Relaxed structures from a DFT study of Zn on Mo's site in MoTe2 (P63/mmc)

They can include metastable forms and reference structures, such as a clean host or a free molecule. Learned potentials proposed many of the starting structures, and made any amorphous part.

A periodic cell (Mo17Te36Zn, charge +1, net moment 1 μB), relaxed in HSE06 with forces of up to 0.12 eV/Å left:
54
Lattice="10.6266 0 0 5.3133 9.2029 0 0 0 14.1809" pbc="T T T"
Te 1.868 0.821 1.735
Te 5.317 0.984 1.66
Te 7.056 4.095 1.747
Te 10.502 4.276 1.729
Te 8.907 7.175 1.658
Te 12.357 7.188 1.668
Te 5.302 7.132 1.758
Te 3.466 4.054 1.858
Te 8.961 1.09 2.115
Mo 3.661 1.88 3.542
Mo 6.881 2.078 3.542
Zn 11.418 2.498 3.541
Mo 5.336 5.114 3.542
Mo 8.702 5.297 3.546
Mo 12.302 5.287 3.541
Mo 7.189 7.963 3.536
Mo 14.077 7.995 3.544
Mo 10.642 8.2 3.542
Te 8.96 1.089 4.972
Te 3.466 4.053 5.226
Te 1.869 0.821 5.344
Te 7.055 4.094 5.34
Te 5.305 7.133 5.323
Te 5.318 0.982 5.424
Te 10.502 4.273 5.358
Te 8.901 7.183 5.426
Te 12.355 7.184 5.416
Te 3.527 2.037 8.86
Te 7.075 2.036 8.862
Te 10.613 2.037 8.861
Te 5.289 5.101 8.86
Te 8.833 5.104 8.866
Te 12.384 5.104 8.858
Te 7.065 8.166 8.866
Te 10.615 8.176 8.873
Te 14.157 8.178 8.86
Mo 1.762 1.017 10.633
Mo 5.304 1.027 10.633
Mo 8.849 1.02 10.632
Mo 3.526 4.083 10.632
Mo 7.067 4.084 10.632
Mo 10.616 4.087 10.631
Mo 5.298 7.149 10.632
Mo 8.841 7.152 10.631
Mo 12.395 7.151 10.632
Te 3.526 2.037 12.406
Te 7.077 2.036 12.404
Te 10.612 2.037 12.403
Te 5.29 5.099 12.405
Te 8.834 5.102 12.397
Te 12.383 5.104 12.405
Te 7.067 8.165 12.4
Te 10.616 8.172 12.391
Te 14.156 8.177 12.403

A periodic cell (Mo17Te36Zn, charge +2, net moment 2 μB), relaxed in DD-RSH-CAM with forces of up to 0.11 eV/Å left:
54
Lattice="10.6266 0 0 5.3133 9.2029 0 0 0 14.1809" pbc="T T T"
Te 5.343 0.958 1.582
Te 12.367 7.19 1.588
Te 8.946 7.192 1.659
Te 1.905 0.909 1.81
Te 3.497 4.048 1.805
Te 7.096 4.087 1.778
Te 10.619 4.251 1.794
Te 5.328 7.133 1.774
Te 8.792 0.959 1.966
Mo 3.776 1.937 3.532
Mo 6.837 2.013 3.535
Zn 10.784 2.152 3.539
Mo 5.301 5.083 3.535
Mo 8.807 5.284 3.537
Mo 12.44 5.339 3.537
Mo 14.037 7.945 3.536
Mo 7.216 8.015 3.533
Mo 10.7 8.21 3.535
Te 8.787 0.96 5.107
Te 1.901 0.911 5.252
Te 3.498 4.044 5.265
Te 7.097 4.085 5.293
Te 10.619 4.256 5.285
Te 5.33 7.131 5.297
Te 8.944 7.194 5.411
Te 5.339 0.957 5.486
Te 12.368 7.191 5.484
Te 10.626 2.033 8.846
Te 5.313 5.098 8.844
Te 7.081 8.165 8.849
Te 14.178 8.171 8.847
Te 3.542 2.035 8.852
Te 7.09 2.037 8.851
Te 8.851 5.101 8.852
Te 12.4 5.098 8.851
Te 10.63 8.174 8.863
Mo 1.772 1.016 10.623
Mo 5.323 1.025 10.626
Mo 8.867 1.018 10.623
Mo 3.551 4.084 10.623
Mo 7.086 4.086 10.625
Mo 10.631 4.079 10.622
Mo 5.319 7.143 10.622
Mo 8.858 7.149 10.623
Mo 12.414 7.15 10.621
Te 3.54 2.034 12.396
Te 7.093 2.037 12.399
Te 10.627 2.032 12.4
Te 5.313 5.099 12.403
Te 8.852 5.099 12.397
Te 12.401 5.098 12.394
Te 7.082 8.163 12.394
Te 10.633 8.167 12.383
Te 14.176 8.169 12.396

A periodic cell (Mo17Te36Zn, charge +1, net moment 1 μB), relaxed in DD-RSH-CAM with forces of up to 0.29 eV/Å left:
54
Lattice="10.6266 0 0 5.3133 9.2029 0 0 0 14.1809" pbc="T T T"
Te 1.864 0.818 1.727
Te 5.316 0.981 1.661
Te 7.055 4.09 1.744
Te 10.495 4.284 1.718
Te 5.303 7.127 1.749
Te 8.899 7.179 1.653
Te 12.357 7.191 1.669
Te 3.471 4.055 1.858
Te 8.967 1.09 2.1
Mo 3.651 1.879 3.544
Mo 6.891 2.073 3.545
Zn 11.474 2.542 3.534
Mo 5.334 5.117 3.544
Mo 8.695 5.3 3.545
Mo 12.303 5.287 3.544
Mo 7.174 7.961 3.54
Mo 14.097 8 3.546
Mo 10.634 8.195 3.544
Te 8.967 1.09 4.99
Te 3.471 4.053 5.23
Te 7.056 4.09 5.345
Te 5.305 7.127 5.337
Te 1.864 0.817 5.356
Te 5.315 0.978 5.427
Te 10.496 4.275 5.363
Te 8.896 7.182 5.433
Te 12.356 7.187 5.42
Te 3.525 2.036 8.855
Te 7.074 2.034 8.856
Te 10.61 2.036 8.856
Te 5.288 5.099 8.855
Te 8.833 5.102 8.861
Te 12.382 5.102 8.852
Te 7.063 8.166 8.861
Te 10.614 8.175 8.867
Te 14.156 8.177 8.855
Mo 1.759 1.018 10.631
Mo 5.304 1.026 10.632
Mo 8.849 1.02 10.631
Mo 3.525 4.082 10.631
Mo 7.067 4.083 10.631
Mo 10.616 4.085 10.63
Mo 5.297 7.148 10.631
Mo 8.842 7.152 10.63
Mo 12.394 7.15 10.63
Te 3.524 2.036 12.409
Te 7.075 2.035 12.407
Te 10.61 2.035 12.406
Te 5.289 5.098 12.407
Te 8.832 5.101 12.4
Te 12.382 5.102 12.407
Te 7.064 8.165 12.401
Te 10.615 8.171 12.395
Te 14.155 8.176 12.405

A periodic cell (Mo17Te36Zn), relaxed in DD-RSH-CAM with forces of up to 0.13 eV/Å left:
54
Lattice="10.6266 0 0 5.3133 9.2029 0 0 0 14.1809" pbc="T T T"
Te 1.853 0.826 1.729
Te 5.295 0.979 1.669
Te 10.498 4.275 1.718
Te 5.301 7.135 1.748
Te 8.887 7.179 1.652
Te 12.349 7.179 1.684
Te 7.068 4.084 1.752
Te 3.5 4.071 1.852
Te 8.965 1.082 2.102
Mo 3.64 1.914 3.544
Mo 6.89 2.056 3.544
Zn 11.512 2.567 3.536
Mo 5.355 5.132 3.544
Mo 8.704 5.308 3.546
Mo 12.323 5.26 3.542
Mo 7.173 7.948 3.541
Mo 14.095 8.004 3.545
Mo 10.607 8.183 3.543
Te 8.963 1.081 4.989
Te 3.499 4.071 5.235
Te 7.068 4.083 5.336
Te 5.303 7.135 5.338
Te 1.853 0.826 5.354
Te 5.295 0.977 5.418
Te 10.499 4.268 5.366
Te 8.884 7.183 5.434
Te 12.348 7.176 5.404
Te 3.524 2.037 8.854
Te 7.073 2.033 8.857
Te 10.61 2.036 8.855
Te 5.29 5.099 8.852
Te 8.832 5.102 8.859
Te 12.382 5.101 8.85
Te 7.062 8.166 8.859
Te 10.61 8.174 8.865
Te 14.155 8.177 8.854
Mo 1.759 1.017 10.631
Mo 5.301 1.025 10.633
Mo 8.848 1.02 10.631
Mo 3.526 4.083 10.631
Mo 7.067 4.083 10.631
Mo 10.615 4.087 10.631
Mo 5.297 7.147 10.631
Mo 12.392 7.149 10.629
Mo 8.839 7.15 10.631
Te 3.523 2.037 12.411
Te 7.074 2.033 12.408
Te 10.611 2.036 12.407
Te 5.29 5.098 12.41
Te 8.832 5.1 12.403
Te 12.382 5.102 12.409
Te 7.063 8.165 12.403
Te 10.613 8.169 12.396
Te 14.153 8.175 12.405

A periodic cell (Mo17Te36Zn), relaxed in DD-RSH-CAM with forces of up to 0.13 eV/Å left:
54
Lattice="10.6266 0 0 5.3133 9.2029 0 0 0 14.1809" pbc="T T T"
Te 5.307 0.973 1.64
Te 12.351 7.188 1.649
Te 1.851 0.835 1.726
Te 10.506 4.268 1.72
Te 8.901 7.19 1.67
Te 3.469 4.053 1.847
Te 7.069 4.089 1.773
Te 5.305 7.133 1.767
Te 8.94 1.068 2.088
Mo 3.663 1.88 3.541
Mo 6.871 2.029 3.542
Zn 11.467 2.542 3.541
Mo 5.318 5.111 3.542
Mo 8.775 5.3 3.544
Mo 12.311 5.302 3.543
Mo 7.195 8.017 3.54
Mo 14.06 7.999 3.543
Mo 10.643 8.198 3.542
Te 8.939 1.07 4.996
Te 3.47 4.052 5.237
Te 7.069 4.088 5.312
Te 5.306 7.132 5.317
Te 1.851 0.834 5.356
Te 5.307 0.972 5.443
Te 10.507 4.265 5.364
Te 8.901 7.192 5.415
Te 12.352 7.188 5.436
Te 3.525 2.038 8.856
Te 7.073 2.035 8.856
Te 10.61 2.036 8.855
Te 5.293 5.1 8.851
Te 8.833 5.103 8.86
Te 12.383 5.101 8.853
Te 7.063 8.166 8.86
Te 10.611 8.174 8.867
Te 14.156 8.177 8.855
Mo 1.76 1.017 10.632
Mo 5.302 1.025 10.633
Mo 8.847 1.019 10.632
Mo 3.528 4.084 10.632
Mo 7.066 4.083 10.632
Mo 10.615 4.087 10.632
Mo 5.298 7.147 10.632
Mo 12.393 7.149 10.631
Mo 8.839 7.15 10.632
Te 3.524 2.038 12.41
Te 7.075 2.034 12.41
Te 10.611 2.036 12.409
Te 5.293 5.1 12.413
Te 8.833 5.102 12.404
Te 12.384 5.102 12.409
Te 7.065 8.166 12.404
Te 10.613 8.17 12.397
Te 14.155 8.175 12.407

A periodic cell (Mo17Te36Zn, charge -1, net moment 3 μB), relaxed in DD-RSH-CAM:
54
Lattice="10.6266 0 0 5.3133 9.2029 0 0 0 14.1809" pbc="T T T"
Te 1.88 0.918 1.744
Te 5.347 0.983 1.651
Te 10.578 4.255 1.73
Te 8.904 7.2 1.697
Te 12.389 7.208 1.671
Te 7.1 4.087 1.785
Te 5.321 7.156 1.776
Te 8.856 1.019 1.897
Te 3.49 4.06 1.858
Mo 3.702 1.896 3.545
Mo 6.927 2.014 3.549
Zn 10.901 2.214 3.536
Mo 5.342 5.125 3.545
Mo 8.813 5.283 3.543
Mo 12.347 5.312 3.543
Mo 7.185 8.071 3.544
Mo 14.101 8.056 3.55
Mo 10.675 8.212 3.545
Te 8.841 1.01 5.213
Te 3.489 4.06 5.23
Te 1.872 0.919 5.34
Te 7.101 4.091 5.306
Te 10.577 4.242 5.349
Te 5.324 7.155 5.317
Te 5.342 0.98 5.444
Te 8.903 7.196 5.391
Te 12.385 7.199 5.421
Te 3.55 2.05 8.856
Te 7.096 2.05 8.858
Te 10.636 2.052 8.857
Te 5.316 5.115 8.854
Te 8.859 5.116 8.857
Te 12.405 5.115 8.854
Te 7.089 8.182 8.857
Te 10.633 8.185 8.867
Te 14.179 8.189 8.855
Mo 1.786 1.029 10.634
Mo 5.326 1.036 10.636
Mo 8.87 1.032 10.634
Mo 3.552 4.097 10.634
Mo 7.092 4.099 10.634
Mo 10.637 4.103 10.635
Mo 5.323 7.162 10.634
Mo 8.861 7.162 10.634
Mo 12.415 7.163 10.633
Te 3.549 2.049 12.415
Te 7.098 2.05 12.412
Te 10.636 2.051 12.411
Te 5.316 5.114 12.415
Te 8.857 5.116 12.412
Te 12.406 5.116 12.413
Te 7.089 8.182 12.411
Te 10.635 8.181 12.402
Te 14.178 8.187 12.411

A periodic cell (Mo17Te36Zn, charge -2, net moment 2 μB), relaxed in DD-RSH-CAM with forces of up to 0.20 eV/Å left:
54
Lattice="10.6266 0 0 5.3133 9.2029 0 0 0 14.1809" pbc="T T T"
Te 1.854 0.877 1.709
Te 5.318 0.987 1.682
Te 10.546 4.244 1.702
Te 8.89 7.182 1.676
Te 12.364 7.19 1.69
Te 3.5 4.067 1.84
Te 7.091 4.075 1.795
Te 5.305 7.155 1.79
Te 8.925 1.059 1.934
Mo 3.644 1.925 3.545
Mo 6.95 1.989 3.545
Zn 11.446 2.528 3.535
Mo 5.322 5.111 3.545
Mo 8.807 5.282 3.544
Mo 12.343 5.261 3.543
Mo 7.197 8.046 3.544
Mo 14.067 8.084 3.548
Mo 10.623 8.194 3.545
Te 8.918 1.054 5.166
Te 3.499 4.067 5.249
Te 7.092 4.076 5.293
Te 5.306 7.154 5.302
Te 1.849 0.881 5.372
Te 5.316 0.985 5.408
Te 10.545 4.237 5.383
Te 8.89 7.181 5.412
Te 12.362 7.185 5.4
Te 3.539 2.044 8.853
Te 7.086 2.041 8.854
Te 10.626 2.046 8.861
Te 5.307 5.109 8.857
Te 8.849 5.109 8.855
Te 12.395 5.109 8.851
Te 7.077 8.176 8.854
Te 10.622 8.181 8.867
Te 14.168 8.185 8.851
Mo 1.78 1.02 10.635
Mo 5.315 1.035 10.638
Mo 8.856 1.024 10.635
Mo 3.538 4.089 10.635
Mo 7.086 4.088 10.635
Mo 10.628 4.103 10.637
Mo 5.312 7.162 10.635
Mo 8.848 7.155 10.635
Mo 12.408 7.156 10.633
Te 3.537 2.043 12.42
Te 7.088 2.041 12.42
Te 10.626 2.045 12.41
Te 5.307 5.108 12.413
Te 8.847 5.109 12.416
Te 12.397 5.111 12.418
Te 7.079 8.176 12.415
Te 10.625 8.176 12.403
Te 14.167 8.183 12.416

A periodic cell (Mo17Te36Zn, charge -3, net moment 1 μB), relaxed in DD-RSH-CAM with forces of up to 0.14 eV/Å left:
54
Lattice="10.6266 0 0 5.3133 9.2029 0 0 0 14.1809" pbc="T T T"
Te 5.342 0.975 1.654
Te 10.626 4.215 1.75
Te 8.91 7.191 1.695
Te 12.391 7.2 1.668
Te 1.861 0.945 1.785
Te 8.826 0.979 1.782
Te 7.128 4.073 1.821
Te 5.339 7.15 1.809
Te 3.49 4.035 1.867
Mo 6.934 1.943 3.542
Zn 10.702 2.125 3.533
Mo 8.874 5.278 3.548
Mo 12.36 5.313 3.549
Mo 14.06 8.064 3.548
Mo 3.72 1.881 3.56
Mo 5.324 5.097 3.55
Mo 7.22 8.071 3.559
Mo 10.673 8.21 3.551
Te 3.491 4.043 5.241
Te 1.877 0.939 5.34
Te 8.854 0.993 5.278
Te 7.131 4.069 5.271
Te 10.632 4.204 5.343
Te 5.332 7.147 5.299
Te 5.362 0.975 5.448
Te 8.918 7.181 5.411
Te 12.394 7.198 5.43
Te 12.394 5.109 8.85
Te 7.079 8.178 8.849
Te 14.17 8.187 8.848
Te 3.538 2.042 8.852
Te 7.089 2.041 8.853
Te 10.626 2.046 8.877
Te 5.309 5.109 8.873
Te 8.852 5.111 8.851
Te 10.622 8.181 8.883
Mo 1.792 1.01 10.639
Mo 5.317 1.046 10.645
Mo 8.843 1.016 10.643
Mo 3.528 4.082 10.641
Mo 7.099 4.082 10.641
Mo 10.627 4.118 10.644
Mo 5.314 7.175 10.642
Mo 8.837 7.15 10.641
Mo 12.419 7.15 10.639
Te 3.535 2.041 12.433
Te 7.091 2.041 12.436
Te 10.627 2.045 12.408
Te 5.309 5.108 12.409
Te 8.85 5.111 12.432
Te 12.397 5.111 12.431
Te 7.081 8.18 12.433
Te 10.625 8.174 12.4
Te 14.168 8.184 12.431

A periodic cell (Mo17Te36Zn, charge -4), relaxed in DD-RSH-CAM:
54
Lattice="10.6266 0 0 5.3133 9.2029 0 0 0 14.1809" pbc="T T T"
Te 5.34 0.988 1.681
Te 12.402 7.191 1.693
Te 1.847 0.958 1.802
Te 8.8 0.965 1.798
Te 7.116 4.09 1.796
Te 10.634 4.205 1.752
Te 5.347 7.141 1.797
Te 8.901 7.18 1.752
Te 3.51 4.049 1.855
Mo 6.945 2.01 3.541
Zn 10.671 2.12 3.536
Mo 8.871 5.219 3.549
Mo 12.377 5.287 3.549
Mo 3.707 1.917 3.563
Mo 5.337 5.104 3.553
Mo 14.108 8.038 3.551
Mo 7.18 8.094 3.563
Mo 10.678 8.202 3.553
Te 1.873 0.947 5.34
Te 8.831 0.975 5.263
Te 3.507 4.058 5.256
Te 7.12 4.084 5.295
Te 10.637 4.186 5.336
Te 5.341 7.137 5.32
Te 5.364 0.987 5.424
Te 8.909 7.17 5.357
Te 12.403 7.187 5.41
Te 3.538 2.043 8.845
Te 7.09 2.041 8.848
Te 8.853 5.112 8.846
Te 12.394 5.108 8.842
Te 7.081 8.175 8.839
Te 14.169 8.186 8.842
Te 10.626 2.047 8.878
Te 5.311 5.111 8.868
Te 10.625 8.181 8.883
Mo 1.799 1.005 10.636
Mo 8.837 1.014 10.641
Mo 5.316 1.052 10.642
Mo 3.525 4.082 10.639
Mo 7.102 4.081 10.639
Mo 10.627 4.126 10.644
Mo 8.833 7.147 10.639
Mo 12.423 7.142 10.637
Mo 5.316 7.178 10.64
Te 3.535 2.041 12.435
Te 7.09 2.041 12.44
Te 10.629 2.045 12.402
Te 5.311 5.109 12.41
Te 8.848 5.113 12.436
Te 12.399 5.109 12.435
Te 7.084 8.18 12.435
Te 10.627 8.176 12.397
Te 14.168 8.185 12.431

A periodic cell (Mo17Te36Zn, charge -4, net moment 2 μB), relaxed in DD-RSH-CAM with forces of up to 0.19 eV/Å left:
54
Lattice="10.6266 0 0 5.3133 9.2029 0 0 0 14.1809" pbc="T T T"
Te 5.341 0.974 1.668
Te 8.898 7.186 1.685
Te 12.381 7.188 1.687
Te 1.875 0.935 1.755
Te 8.828 0.988 1.793
Te 7.133 4.05 1.828
Te 10.614 4.207 1.758
Te 5.33 7.156 1.805
Te 3.513 4.051 1.851
Mo 6.956 1.929 3.545
Zn 10.772 2.131 3.548
Mo 7.229 8.062 3.55
Mo 14.064 8.085 3.548
Mo 10.635 8.205 3.549
Mo 3.725 1.899 3.552
Mo 5.339 5.104 3.55
Mo 8.86 5.3 3.55
Mo 12.375 5.297 3.55
Te 1.876 0.937 5.344
Te 8.839 0.992 5.29
Te 7.134 4.049 5.268
Te 3.513 4.053 5.251
Te 10.616 4.212 5.348
Te 5.328 7.159 5.295
Te 5.349 0.972 5.431
Te 8.9 7.186 5.415
Te 12.382 7.189 5.41
Te 7.116 2.048 8.832
Te 8.848 5.069 8.809
Te 3.537 2.055 8.862
Te 10.614 2.057 8.855
Te 5.318 5.107 8.869
Te 12.385 5.108 8.864
Te 7.085 8.183 8.886
Te 10.595 8.198 8.918
Te 14.165 8.183 8.854
Mo 8.858 1.025 10.643
Mo 1.742 1.07 10.642
Mo 5.375 1.118 10.644
Mo 3.542 4.101 10.641
Mo 7.117 4.074 10.642
Mo 10.594 4.102 10.643
Mo 8.834 7.023 10.641
Mo 5.293 7.156 10.641
Mo 12.416 7.15 10.64
Te 3.536 2.055 12.424
Te 10.615 2.056 12.43
Te 5.318 5.106 12.414
Te 12.387 5.108 12.417
Te 7.087 8.182 12.398
Te 10.597 8.191 12.366
Te 14.164 8.18 12.428
Te 7.119 2.048 12.457
Te 8.848 5.069 12.475

A periodic cell (Mo17Te36Zn, net moment 2 μB), relaxed in DD-RSH-CAM with forces of up to 0.20 eV/Å left:
54
Lattice="10.6266 0 0 5.3133 9.2029 0 0 0 14.1809" pbc="T T T"
Te 5.319 0.978 1.637
Te 1.845 0.854 1.709
Te 10.52 4.252 1.705
Te 8.9 7.188 1.71
Te 12.362 7.192 1.652
Te 7.059 4.093 1.761
Te 5.303 7.122 1.762
Te 3.463 4.047 1.864
Te 8.939 1.075 2.112
Mo 3.66 1.859 3.543
Mo 6.858 2.056 3.545
Zn 11.487 2.549 3.537
Mo 5.316 5.107 3.544
Mo 8.774 5.255 3.544
Mo 12.302 5.299 3.544
Mo 14.076 7.982 3.546
Mo 7.145 8.055 3.543
Mo 10.68 8.219 3.544
Te 8.937 1.077 4.979
Te 3.463 4.046 5.223
Te 7.06 4.093 5.327
Te 5.305 7.121 5.326
Te 1.843 0.854 5.374
Te 10.522 4.247 5.38
Te 8.899 7.187 5.377
Te 12.361 7.189 5.437
Te 5.316 0.976 5.451
Te 3.525 2.037 8.854
Te 7.074 2.036 8.855
Te 10.609 2.036 8.854
Te 5.29 5.1 8.852
Te 8.834 5.103 8.856
Te 12.381 5.102 8.851
Te 7.064 8.166 8.856
Te 10.611 8.175 8.865
Te 14.156 8.177 8.854
Mo 1.759 1.015 10.63
Mo 5.303 1.025 10.632
Mo 8.847 1.019 10.63
Mo 3.526 4.083 10.631
Mo 7.068 4.084 10.63
Mo 10.613 4.087 10.63
Mo 5.298 7.148 10.63
Mo 8.839 7.149 10.63
Mo 12.393 7.15 10.629
Te 3.523 2.036 12.409
Te 7.075 2.036 12.408
Te 10.61 2.035 12.407
Te 5.291 5.099 12.409
Te 8.833 5.102 12.404
Te 12.382 5.102 12.407
Te 7.066 8.165 12.404
Te 10.612 8.17 12.395
Te 14.155 8.175 12.405

A periodic cell (Mo17Te36Zn, net moment 4 μB), relaxed in DD-RSH-CAM:
54
Lattice="10.6266 0 0 5.3133 9.2029 0 0 0 14.1809" pbc="T T T"
Te 5.332 0.978 1.63
Te 12.363 7.208 1.641
Te 8.904 7.2 1.667
Te 1.869 0.948 1.811
Te 8.778 0.967 1.844
Te 3.509 4.072 1.848
Te 7.101 4.079 1.785
Te 10.607 4.234 1.784
Te 5.314 7.159 1.768
Mo 3.733 1.921 3.542
Mo 6.902 1.999 3.543
Zn 10.669 2.109 3.539
Mo 5.35 5.136 3.542
Mo 8.806 5.291 3.54
Mo 12.374 5.339 3.541
Mo 7.189 8.039 3.542
Mo 14.073 8.029 3.543
Mo 10.652 8.216 3.542
Te 8.775 0.965 5.243
Te 3.509 4.072 5.235
Te 1.866 0.949 5.271
Te 7.103 4.079 5.297
Te 10.607 4.226 5.29
Te 5.315 7.157 5.317
Te 8.905 7.196 5.415
Te 12.363 7.205 5.443
Te 5.33 0.975 5.455
Te 3.538 2.045 8.857
Te 7.086 2.046 8.859
Te 10.626 2.044 8.854
Te 5.31 5.108 8.851
Te 8.851 5.11 8.858
Te 12.397 5.108 8.856
Te 7.079 8.179 8.858
Te 10.625 8.181 8.865
Te 14.172 8.18 8.857
Mo 1.771 1.027 10.634
Mo 5.316 1.03 10.634
Mo 8.863 1.027 10.632
Mo 3.547 4.093 10.633
Mo 7.082 4.095 10.633
Mo 10.629 4.091 10.632
Mo 5.316 7.153 10.632
Mo 8.855 7.16 10.633
Mo 12.405 7.159 10.631
Te 3.538 2.045 12.41
Te 7.088 2.045 12.408
Te 10.625 2.045 12.412
Te 5.31 5.109 12.414
Te 8.851 5.11 12.407
Te 12.397 5.109 12.407
Te 7.079 8.178 12.406
Te 10.627 8.177 12.4
Te 14.171 8.179 12.406

A periodic cell (Mo17Te36Zn, charge +1, net moment 3 μB), relaxed in DD-RSH-CAM with forces of up to 0.16 eV/Å left:
54
Lattice="10.6266 0 0 5.3133 9.2029 0 0 0 14.1809" pbc="T T T"
Te 5.319 0.974 1.619
Te 12.361 7.193 1.637
Te 1.858 0.85 1.739
Te 10.521 4.263 1.736
Te 8.916 7.201 1.691
Te 7.054 4.095 1.757
Te 5.303 7.117 1.756
Te 3.474 4.05 1.857
Te 8.913 1.064 2.124
Mo 3.676 1.864 3.542
Mo 6.825 2.06 3.543
Zn 11.493 2.551 3.539
Mo 5.317 5.107 3.543
Mo 8.757 5.271 3.543
Mo 12.317 5.309 3.543
Mo 7.143 8.031 3.542
Mo 14.073 7.954 3.545
Mo 10.683 8.222 3.542
Te 8.91 1.065 4.964
Te 3.473 4.049 5.228
Te 1.857 0.851 5.343
Te 7.056 4.094 5.327
Te 10.522 4.259 5.349
Te 5.305 7.115 5.332
Te 8.916 7.2 5.394
Te 5.317 0.973 5.464
Te 12.36 7.191 5.45
Te 3.523 2.037 8.858
Te 7.074 2.036 8.858
Te 10.607 2.034 8.855
Te 5.291 5.099 8.853
Te 8.832 5.102 8.861
Te 12.382 5.101 8.856
Te 7.063 8.167 8.86
Te 10.613 8.176 8.867
Te 14.157 8.176 8.854
Mo 1.755 1.018 10.632
Mo 5.304 1.026 10.634
Mo 8.848 1.02 10.631
Mo 3.528 4.084 10.632
Mo 7.066 4.085 10.633
Mo 10.614 4.082 10.63
Mo 5.298 7.146 10.63
Mo 8.843 7.152 10.631
Mo 12.394 7.151 10.63
Te 3.522 2.036 12.407
Te 7.075 2.037 12.409
Te 10.607 2.034 12.408
Te 5.29 5.099 12.41
Te 8.833 5.1 12.402
Te 12.382 5.101 12.405
Te 7.064 8.165 12.401
Te 10.615 8.171 12.396
Te 14.156 8.175 12.404

A periodic cell (Mo17Te36Zn, charge +1, net moment 1 μB), relaxed in DD-RSH-CAM:
54
Lattice="10.6266 0 0 5.3133 9.2029 0 0 0 14.1809" pbc="T T T"
Te 8.908 7.17 1.647
Te 1.88 0.811 1.725
Te 5.32 0.986 1.664
Te 7.052 4.095 1.738
Te 10.496 4.28 1.722
Te 12.357 7.188 1.671
Te 5.304 7.137 1.755
Te 3.467 4.056 1.851
Te 8.965 1.097 2.081
Mo 3.65 1.889 3.542
Mo 6.902 2.087 3.542
Zn 11.35 2.453 3.544
Mo 5.337 5.114 3.541
Mo 8.693 5.295 3.546
Mo 12.3 5.273 3.542
Mo 7.196 7.961 3.536
Mo 14.083 8.015 3.543
Mo 10.635 8.196 3.542
Te 8.965 1.097 5.004
Te 3.468 4.054 5.233
Te 7.051 4.095 5.349
Te 5.307 7.138 5.325
Te 1.882 0.81 5.356
Te 5.32 0.984 5.419
Te 10.496 4.279 5.367
Te 8.903 7.177 5.436
Te 12.356 7.185 5.413
Te 3.528 2.038 8.855
Te 7.077 2.037 8.857
Te 10.614 2.037 8.857
Te 5.289 5.102 8.855
Te 8.834 5.104 8.862
Te 12.385 5.104 8.854
Te 7.066 8.166 8.862
Te 10.617 8.177 8.869
Te 14.158 8.179 8.855
Mo 1.764 1.018 10.632
Mo 5.306 1.029 10.633
Mo 8.851 1.021 10.632
Mo 3.527 4.083 10.632
Mo 7.067 4.085 10.632
Mo 10.617 4.088 10.631
Mo 5.298 7.151 10.632
Mo 8.843 7.152 10.631
Mo 12.397 7.152 10.632
Te 3.528 2.038 12.411
Te 7.078 2.037 12.409
Te 10.614 2.037 12.407
Te 5.29 5.101 12.409
Te 8.834 5.102 12.4
Te 12.384 5.104 12.409
Te 7.068 8.165 12.403
Te 10.617 8.174 12.395
Te 14.157 8.179 12.407

A periodic cell (Mo17Te36Zn, charge -1, net moment 1 μB), relaxed in HSE06:
54
Lattice="10.6266 0 0 5.3133 9.2029 0 0 0 14.1809" pbc="T T T"
Te 5.343 0.984 1.66
Te 8.903 7.198 1.702
Te 12.386 7.207 1.675
Te 1.874 0.925 1.758
Te 7.102 4.086 1.792
Te 10.586 4.244 1.75
Te 5.321 7.157 1.781
Te 8.851 1.016 1.907
Te 3.495 4.062 1.859
Mo 3.701 1.903 3.545
Mo 6.926 2.015 3.549
Zn 10.899 2.213 3.537
Mo 5.343 5.125 3.545
Mo 8.813 5.282 3.543
Mo 12.355 5.315 3.543
Mo 7.185 8.068 3.544
Mo 14.098 8.052 3.549
Mo 10.671 8.214 3.545
Te 8.837 1.007 5.203
Te 3.494 4.061 5.229
Te 1.867 0.926 5.325
Te 7.103 4.089 5.3
Te 10.585 4.232 5.328
Te 5.324 7.156 5.312
Te 5.338 0.982 5.433
Te 8.902 7.195 5.386
Te 12.382 7.2 5.416
Te 3.55 2.05 8.86
Te 7.096 2.05 8.862
Te 10.636 2.052 8.862
Te 5.317 5.115 8.859
Te 8.86 5.117 8.86
Te 12.405 5.116 8.858
Te 7.089 8.183 8.861
Te 10.633 8.186 8.87
Te 14.179 8.188 8.86
Mo 1.786 1.029 10.634
Mo 5.325 1.036 10.636
Mo 8.869 1.032 10.634
Mo 3.551 4.096 10.634
Mo 7.093 4.099 10.634
Mo 10.637 4.103 10.635
Mo 5.323 7.163 10.634
Mo 8.861 7.162 10.634
Mo 12.415 7.163 10.633
Te 3.549 2.05 12.411
Te 7.097 2.05 12.408
Te 10.636 2.051 12.407
Te 5.317 5.114 12.41
Te 8.858 5.116 12.409
Te 12.407 5.116 12.409
Te 7.09 8.182 12.408
Te 10.635 8.182 12.399
Te 14.179 8.187 12.407
